Computed values

Calculations on the ZrHfSi₂(001) surface (No. 14) (12.2 Å thick) with DFT (PBE) (remark: doubtful: it includes the strain energy of another functional's geometry) yield a surface energy of 2.18 J/m2.
With DFT (PBE), we obtain for WMoSi4 (C2/m) a density of states within about 0.2 eV of the Fermi level of 0.089 states/eV per atom.
With r2SCAN+D3(BJ), we obtain for the (010) surface of InGaAlP3 (Cm) (7.9 Å film) an ionization energy of 5.73 eV.
Calculations on an atomically thin sheet of Al₂SeS (No. 160) (3L) with PBE+D3(BJ) (remark: doubtful) yield an electron affinity of 4.26 eV.
With DFT (PBEsol), we obtain for TiZrBa₂O₆ (No. 225) a calculated band gap of 2.37 eV. When TiZrBa2O6 (alloy, Pm-3m) is measured, the band gap is 3.3 eV (diffuse reflectance).
With HSE06@PBE, we obtain for SnF₂ (No. 225) a calculated band gap of 4.33 eV.
Calculations on the (110) surface of LiBiI4 (Imma) (6.3 Å film) with DFT (PBE) yield a calculated band gap of 2.25 eV.
Calculations on NiCo₃Si₂ (No. 11) with DFT-LDA yield a bulk modulus of 261 GPa.
With DFT (PBEsol), we obtain for MgAlScO₄ (No. 160) a mean electron mass of 0.43 m_e.
Calculations on a Se_P center (site 2 of 3) in In₂PAs (No. 156) (1-in-9 replacement) with optB88-vdW yield a calculated gap between filled and empty levels of 0.000 eV.
With PET-OMAD-S (machine-learned potential), we obtain for a neutral Ge interstitial in SiGe (P1) (32-atom cell, Si-rich) a defect formation energy of 3.27 eV.
With DFT (PBEsol), we obtain for the (11-20) surface of Hg4ZnSeTe4 (R3m) (9.0 Å film) an ionization energy of 5.03 eV.
With DFT-LDA, we obtain for Si₅GeC₂ (No. 121) a volume of 14.4 Å³/atom.
With LDA (VWN), we obtain for a sheet of PbBrI (R3m) (1 layer) a calculated smallest direct gap of 2.864 eV.
With PBE+D3(BJ), we obtain for MoWS₂Se₂ (No. 8) a calculated smallest direct gap of 1.421 eV. In experiments on MoWS2Se2 (alloy, P63/mmc), the optical gap is 1.74 eV (nanostructure, UV-Vis absorbance).
Calculations on thortveitite-type Y₂Si₂O₇ with DFT-LDA (remark: doubtful: it includes the strain energy of another functional's geometry) yield an energy of formation of -3.62 eV/atom.
With TPSS, we obtain for a S_Sb center in AlInNSb (No. 160) (1-in-7 replacement) (remark: doubtful: it includes the strain energy of another functional's geometry) a substitution energy of -2.14 eV.
Calculations on ZrTi3S8 (Cmmm) with DFT (PBE) yield a volume of 20.7 Å³/atom.
With DFT (PBEsol), we obtain for an atomically thin sheet of MgGeTi₂O₆ (remark: doubtful) an electron affinity of 4.17 eV.
With DFT (PBEsol), we obtain for In₅PAs₄ (No. 160) an energy of formation of -0.19 eV/atom.
Calculations on Al₅Ni (No. 12) with r2SCAN meta-GGA (remark: doubtful: it includes the strain energy of another functional's geometry) yield an energy of formation of -0.15 eV/atom.
Calculations on MgZnGe2O6 (R3) with PBEsol+D3(BJ) (remark: doubtful: it includes the strain energy of another functional's geometry) yield an energy of formation of -2.00 eV/atom.
Calculations on Ga₄Li₃NaS₈ (No. 81) with DFT (PBEsol) yield a density of 2.861 g/cm³, a mean distance to the nearest neighbour of 2.350 Å, a lattice constant a of 5.784 Å, a lattice constant c of 10.05 Å, a mean distance from Na to its 4 nearest neighbours of 2.628 Å and a mean distance from Li to its 4 nearest neighbours of 2.473 Å.
Calculations on a Tl_Pb center in Nb₂PbSrO₆ (No. 225) (1-in-4 replacement) with r2SCAN meta-GGA (remark: doubtful: a reported test of magnetic order or of stability may not show what is said of it) yield a mean distance from the doped site to its 12 nearest neighbours of 2.921 Å.
With DFT (PBE), we obtain for a Hf_Mg[0] center in Os₂HfMgC₄ (No. 99) (relative to the pure elements, supercell of 32 atoms) a defect formation energy of -3.00 eV.
With DFT (PBE), we obtain for MoO₃ (No. 129) (remark: doubtful) a bulk modulus of 70 GPa.
Calculations on a V_Fe[0] center in Heusler Co₂FeGe (32 atoms per supercell) with DFT (PBEsol) yield a mean outward shift of the defect site's first shell of neighbours of 0.032 Å and a largest shift of a host atom of 0.062 Å.
With PET-MAD-S 1.6 (machine-learned potential), we obtain for the tetragonal ZrO₂(100) surface (5.4 Å thick) a surface energy of 1.91 J/m2. In the lab, ZrO2 (tetragonal, P42/nmc) shows a mean surface energy of 0.9 J/m² (powder, nanostructure, surface enthalpy, nanocrystalline, area from XRD crystallite size, oxide melt solution calorimetry).
With AM05, we obtain for the rock-salt BaTe(110) surface (No. 225) (19.7 Å thick) (remark: doubtful: it includes the strain energy of another functional's geometry) a surface energy of 0.49 J/m2.
Calculations on a V_As[0] center in Al₂PAs (No. 156) (36 atoms per supercell) with DFT-LDA (remark: doubtful) yield a net spin moment of the cell of 0.161 μB and a largest spin moment on one atom of 0.033 μB.
Calculations on the (0001) surface of Mn3Ge (P63/mmc) (4.2 Å film) with PET-OMat-S (machine-learned potential) yield a surface energy of 1.53 J/m2.
With DFT (PBE), we obtain for the PdCo(10-10) surface (No. 166) (4.6 Å thick) a surface energy of 1.64 J/m2.